First-principles data

AlCrO2 (R-3m) by r²SCAN+U => volume 10.5 Å³ per atom
LaRbF₄ (#141) by DFT-PBEsol => volume 17.8 Å³ per atom [observed: LaRbF4 (Pnma): volume 16.84 Å³/atom (295 K, diffraction)]